First-principles data

Within r2SCAN, ScHfPd4Pt2 (P-4m2) is found to have a density of states within about 0.4 eV of the Fermi energy of 0.473 states/eV per atom and a mixing energy relative to ScHfPt6 and ScHfPd6 in the P4/mmm structure of -11.33 meV atom⁻¹.
The Br_O defect (next to 1 V) in ZrV2O7 (Pa-3, cubic) (1 in 28) was studied in vdW-DF-cx, where its calculated gap between the highest occupied and lowest unoccupied levels equals 0.043 eV.
W substituting for Si in Zn2SiO4 (I-42d) (1 in 4) was studied in HSE12, where its calculated max. energy gap near E_F equals 3.641 eV, its calculated gap between the highest occupied and lowest unoccupied levels equals 0.829 eV, its total spin moment m_s of the cell equals 2 μB and its largest on-site spin moment equals 0.951 μB. In the lab, undoped Zn2SiO4 (willemite, R-3) shows a band gap of 5.4 eV.
Within r²SCAN+rVV10, a neutral Te interstitial in Cd3SSeTe (Pm) (24-atom cell) is found to have a calculated max. energy gap near E_F of 0.828 eV and a calculated gap between the highest occupied and lowest unoccupied levels of 0.828 eV.
Within mTASK, PdCr2Te4 (I41/amd) is found to have a density of states within about 0.4 eV of the Fermi energy of 0.476 states/eV per atom, a spin polarization around the Fermi energy of -26.54 % and a largest on-site spin moment of 3.687 μB.
Within vdW-DF-cx, the Ir_Te^{×} defect in IrAsTe (Pmn21, orthorhombic) (24-atom cell, from the pure elements) (remark: doubtful: it includes the strain energy of another functional's geometry) is found to have an E_f of 3.06 eV.
Ba2AgHg3Ga6 (P-6m2, hexagonal) was studied in PBEsol, where its heat of formation equals -0.30 eV/atom.
Within PBEsol, SrPtPoO6 (P312, trigonal) is found to have a volume per atom of 14.9 Å³ per atom.
Within r2SCAN, the Co_Pd defect in ZrRhPdAu (Pmmm, orthorhombic) (1 in 8) is found to have a density of states within about 0.4 eV of the Fermi energy of 0.119 states/eV per atom.
Ag2ZnSiO4 (100) (I-4, tetragonal) (4.9 Å film) was studied in HSE06, where its ionisation energy equals 6.31 eV.
LaGa (Cmcm, orthorhombic) was studied in r²SCAN+SOC, where its volume per atom equals 25.4 Å³ per atom.
An atomically thin sheet of AuAsTe (Pca21, orthorhombic) (2 layers) was studied in r²SCAN+rVV10, where its EA equals 4.23 eV.
Within evGW0@r²SCAN, Ga2TeSe (P63mc, hexagonal) is found to have a calculated E_g (direct) of 1.635 eV. Experimentally, GaTe0.5Se0.5 (alloy, monoclinic, C2/m) has a band gap of 1.8 eV (nanostructure, photoluminescence).
Within r2SCAN, the V_Cu^{×} defect in Cs2AgCuO4 (Amm2, orthorhombic) (32-atom cell) (remark: doubtful) is found to have a largest on-site spin moment of 0.749 μB.
YScSi (100) (I4/mmm, tetragonal) (8.3 Å film) was studied in rMS-RPBEl, where its density of states within about 0.2 eV of the Fermi energy equals 1.294 states/eV per atom.
Within r2SCAN, Ba3As2S8 (P-3m1) is found to have a median ħω of optical transitions of 6.507 eV.
Ti6ZnSn (P4/mmm, tetragonal) was studied in r2SCAN, where its volume per atom equals 17.0 Å³ per atom.
The O_N defect in SrCa2ZnN (Pmmm, orthorhombic) (1 in 6) was studied in PBEsol, where its density of states within about 0.4 eV of the Fermi energy equals 0.683 states/eV per atom.
SrNiSnSi (Pm) was studied in SOGGA11, where its density of states within about 0.4 eV of the Fermi energy equals 0.476 states/eV per atom.
Within r2SCAN, La6InGe2 (P-62m, hexagonal) is found to have a heat of formation of -0.64 eV/atom.
Sr substituting for La in rhombohedral LaGaO3 (R-3c) (1 in 8) was studied in PBEsol (remark: doubtful), where its total spin moment m_s of the cell equals 0.225 μB and its largest on-site spin moment equals 0.013 μB.
Within GW (G0W0 from HSE06), Mg2Cd2S3Se (P3m1, trigonal) is found to have a calculated max. energy gap near E_F of 2.808 eV and a calculated gap between the highest occupied and lowest unoccupied levels of 2.808 eV.
The As_O defect (next to 4 Sc) in ScO2 (C2/m, monoclinic) (1 in 16) was studied in TASK, where its total spin moment m_s of the cell equals 1 μB and its largest on-site spin moment equals 0.379 μB.
Nb3Ag (Fm-3m) was studied in r2SCAN, where its density of states within about 0.4 eV of the Fermi energy equals 0.943 states/eV per atom, its G_VRH equals 34.25 GPa, its Young's modulus (Voigt–Reuss–Hill average) equals 96.29 GPa, its alloy formation energy referenced to the Im-3m phases of niobium and silver equals 290.6 meV atom⁻¹, its ν (Hill average) equals 0.406 and its longitudinal sound speed in the polycrystalline material equals 4.895 km s⁻¹.